Computed values

* Al₅Ga₂As₇ in C2, no. 5, ordered, space group C2, 48% unlike pairs: PBEsol lattice parameter a 12.71 Å, length of lattice vector b 5.687 Å, cell parameter along the c axis 8.992 Å, mass density 4.122 g/cm^3, average nearest-neighbor distance 2.460 Å, lattice parameter β (conventional cell) 98.14 degrees
* Al₅GaN₆ in P31m, no. 157, (11-20) plane strained biaxially by -2%: PBE lattice parameter a 5.378 Å, cell parameter along the c axis 4.960 Å, mass density 3.797 g/cm^3, average nearest-neighbor distance 1.889 Å, shortest N nearest-neighbour distance 1.876 Å, distance from N to its farthest first-shell neighbor 1.960 Å
* beta-Pt₂Si: PBEsol lattice parameter a 6.491 Å, cell parameter along the c axis 3.544 Å, mass density 16.11 g/cm^3, average nearest-neighbor distance 2.420 Å; vs measured: a = 6.54, c = 3.606 Å (β, Fe2P type), density 16.271 g/cm³ (β, Fe2P type, X-ray density)
* AlGaCu₂Te₄ in I-4, no. 82, (001) plane strained biaxially by +0.5%: PBEsol lattice parameter a 6.025 Å, cell parameter along the c axis 11.89 Å, mass density 5.650 g/cm^3, average nearest-neighbor distance 2.574 Å, shortest Te nearest-neighbour distance 2.550 Å, distance from Te to its farthest first-shell neighbor 2.647 Å
* Hg₂AsF in R3m, no. 160, at 2 gigapascals: PBE lattice parameter a 4.450 Å, cell parameter along the c axis 17.21 Å, mass density 8.357 g/cm^3, average nearest-neighbor distance 2.524 Å
* VPO₅ in C2/c, no. 15: PBEsol lattice parameter a 7.144 Å, length of lattice vector b 7.268 Å, cell parameter along the c axis 6.987 Å, mass density 3.382 g/cm^3, average nearest-neighbor distance 1.611 Å, lattice parameter β (conventional cell) 118.8 degrees
* Ti2NbGe6 in C222, -1% biaxial strain in the (010) plane: r²SCAN lattice parameter a 4.893 Å, length of lattice vector b 8.587 Å, cell parameter along the c axis 6.703 Å, mass density 7.364 g/cm^3, average nearest-neighbor distance 2.640 Å, shortest Ge nearest-neighbour distance 2.631 Å
* GeSn3Si2N8 in C2, +1.5% biaxial strain in the (001) plane: PBEsol lattice parameter a 9.906 Å, length of lattice vector b 7.246 Å, cell parameter along the c axis 6.822 Å, mass density 5.633 g/cm^3, average nearest-neighbor distance 1.822 Å, shortest Sn nearest-neighbour distance 2.022 Å
* InYN₂ in C2/m, no. 12, uniaxially strained by -1% along [100]: PBEsol lattice parameter a 17.27 Å, length of lattice vector b 3.383 Å, cell parameter along the c axis 5.812 Å, mass density 7.163 g/cm^3, average nearest-neighbor distance 2.344 Å, shortest Y nearest-neighbour distance 2.339 Å
* BaPt2S3 in P41212: PBE lattice parameter a 6.877 Å, cell parameter along the c axis 12.43 Å, mass density 7.051 g/cm^3, average nearest-neighbor distance 2.476 Å; vs measured: a = 6.765, c = 12.349 Å (diffraction)
* Tl₉ScLu₂ in P-3m1, no. 164: PBE lattice parameter a 6.685 Å, cell parameter along the c axis 8.226 Å, mass density 11.65 g/cm^3, average nearest-neighbor distance 3.328 Å
* SiGe in Cm, no. 8, (010) plane strained biaxially by -2%: PBEsol lattice parameter a 20.00 Å, length of lattice vector b 3.976 Å, cell parameter along the c axis 6.667 Å, mass density 4.014 g/cm^3, average nearest-neighbor distance 2.365 Å, shortest Si nearest-neighbour distance 2.333 Å
* rutile ZnF2 in P42/mnm: r²SCAN lattice parameter a 4.708 Å, cell parameter along the c axis 3.138 Å, mass density 4.937 g/cm^3, average nearest-neighbor distance 2.018 Å, d_min(Zn–any atom) 2.018 Å; vs measured: a = 4.72, c = 3.14 Å (rutile), density 4.84 g/cm³ (tetragonal)
* WNb₂Ta₂C₅ in R-3m, no. 166: PBEsol lattice parameter a 3.129 Å, cell parameter along the c axis 38.26 Å, mass density 12.15 g/cm^3, average nearest-neighbor distance 2.202 Å
* Sr2Ga3Al5 in P2, -1.2% uniaxial strain along [001]: PBEsol lattice parameter a 6.206 Å, length of lattice vector b 6.252 Å, cell parameter along the c axis 6.230 Å, mass density 4.057 g/cm^3, average nearest-neighbor distance 2.733 Å, shortest Ga nearest-neighbour distance 2.509 Å
* Mn2Sb in P4/nmm, no spin: PBEsol lattice parameter a 3.854 Å, cell parameter along the c axis 5.836 Å, mass density 8.877 g/cm^3, average nearest-neighbor distance 2.420 Å; vs measured: Mn2Sb (P4/nmm): a = 4.1 Å, density 7 g/cm³
* K₂SeO in P6₃mc, no. 186, uniaxially strained by +0.8% along [0001]: LDA lattice parameter a 4.632 Å, cell parameter along the c axis 9.845 Å, mass density 3.143 g/cm^3, average nearest-neighbor distance 2.354 Å, shortest K nearest-neighbour distance 2.718 Å, distance from K to its farthest first-shell neighbor 3.541 Å
* beta′-RuNb, at 6 gigapascals: PBEsol lattice parameter a 3.008 Å, cell parameter along the c axis 3.340 Å, mass density 10.66 g/cm^3, average nearest-neighbor distance 2.704 Å, shortest Ru nearest-neighbour distance 2.704 Å, distance from Ru to its farthest first-shell neighbor 3.340 Å; vs measured: RuNb (P4/mmm) at ambient pressure: a = 3.053, c = 3.408 Å (diffraction)
* cristobalite-type GeO₂ in P4₁2₁2, no. 92, (110) plane strained biaxially by -0.8%: PBEsol lattice parameter a 4.972 Å, cell parameter along the c axis 7.128 Å, mass density 3.944 g/cm^3, average nearest-neighbor distance 1.753 Å, shortest O nearest-neighbour distance 1.753 Å, distance from O to its farthest first-shell neighbor 1.756 Å; vs measured: unstrained GeO2 (phase not stated): density 4.25 g/cm³; unstrained GeO2 (α-cristobalite type, P41212): a = 4.99, c = 7.06 Å
* Ni₅Fe₃ in Pmm2, no. 25, (001) plane strained biaxially by +1%: PBE lattice parameter a 2.533 Å, length of lattice vector b 7.123 Å, cell parameter along the c axis 5.034 Å, mass density 8.427 g/cm^3, average nearest-neighbor distance 2.488 Å, shortest Ni nearest-neighbour distance 2.467 Å
* Cs₃BrI₂ in C2/m, no. 12: PBEsol lattice parameter a 18.80 Å, length of lattice vector b 6.261 Å, cell parameter along the c axis 10.86 Å, mass density 4.662 g/cm^3, average nearest-neighbor distance 3.773 Å, lattice parameter β (conventional cell) 125.2 degrees
* 2H-WSe₂ in P6₃/mmc, no. 194, (0001) plane strained biaxially by -0.5%: PBE+D3(BJ) lattice parameter a 3.264 Å, cell parameter along the c axis 12.81 Å, mass density 9.598 g/cm^3, average nearest-neighbor distance 2.533 Å, shortest W nearest-neighbour distance 2.533 Å, distance from W to its farthest first-shell neighbor 2.533 Å; vs measured: unstrained WSe2 (2H, P63/mmc): a = 3.286 Å, density 9.35 g/cm³
* 1T-HfS2 in P-3m1, -2% uniaxial strain along [1-100]: PBE+D3(BJ) lattice parameter a 3.548 Å, cell parameter along the c axis 5.772 Å, mass density 6.327 g/cm^3, average nearest-neighbor distance 2.520 Å, shortest Hf nearest-neighbour distance 2.520 Å, distance from Hf to its farthest first-shell neighbor 2.535 Å; vs measured: unstrained HfS2 (hexagonal, P-3m1): a = 3.64 Å, density 6.03 g/cm³ (theoretical density)
* BiTaO4 in Cmmm: PBE lattice parameter a 7.257 Å, length of lattice vector b 7.396 Å, cell parameter along the c axis 3.251 Å, mass density 8.639 g/cm^3, average nearest-neighbor distance 2.057 Å; vs measured: BiTaO4 (phase not stated): density 9.149 g/cm³ (from XRD lattice parameters)